DFT results

formula & space group & experiment & theory & electrical resistivity at 300 K [micro-ohm cm] \\
\hline
Zn2Ca2I & #194 & - & PBEsol & 30.5 \\
BaMgAl2Si & I4mm & - & PBEsol & 60.7 \\
HgPd2 & #71 & - & r²SCAN & 3.0 \\
PtBaC3 & #191 & - & PBEsol & 7.0 \\
La3RbTe4 & #166 & - & PBEsol & 77.1 \\
NiSbAs & #31 & - & PBEsol & 15.6 \\
Al3NiMgY & #63 & - & r²SCAN & 13.3 \\
Hg2SrSb & #63 & - & PBEsol & 35.5 \\
Re2Ti & #139 & - & r²SCAN & 10.6 \\
fluorite-type ScH2 & #225 & - & PBEsol & 11.1 \\
YbGa2Al2 & I4/mmm & - & r²SCAN & 18.6 \\
CaZn5 & P6/mmm & - & PBEsol & 12.0 \\
HfAs & #225 & - & r²SCAN & 44.0 \\
WN & Pm-3m & - & r²SCAN & 19.2 \\
Al5RhSc & #123 & - & r²SCAN & 12.2 \\
Tc2MoSi & #225 & - & r²SCAN & 28.2 \\
La2NF & #166 & - & PBEsol & 20.8 \\
LiPt2In4 & P4/mmm & - & r²SCAN & 7.2 \\
rock-salt ScAs & Fm-3m & resistivity 219 μΩ cm (powder, 300 K, four-lead) & r²SCAN & 18.1 \\
CeSi5 & #71 & - & PBEsol & 13.8 \\
PdCaBN & #129 & - & PBEsol & 58.0 \\
D019 YAl3 & P63/mmc & - & r²SCAN & 15.7 \\
NiCaPN & #129 & - & r²SCAN & 29.4 \\
CdPt2Ca2 & #71 & - & PBEsol & 10.7 \\
OsLaGe3 & #107 & - & r²SCAN & 32.8 \\
IrV3B4 & #187 & - & r²SCAN & 29.0 \\
Ti2CN & #141 & - & r²SCAN & 14.7 \\
InNiTh & #189 & - & r²SCAN & 56.3 \\
Ti2ZrO & #65 & - & PBEsol & 28.1 \\
La2CCl & #166 & - & r²SCAN & 47.0 \\
Pt2PdY & #123 & - & r²SCAN & 12.8 \\
PtBaSi3 & #107 & - & r²SCAN & 26.3 \\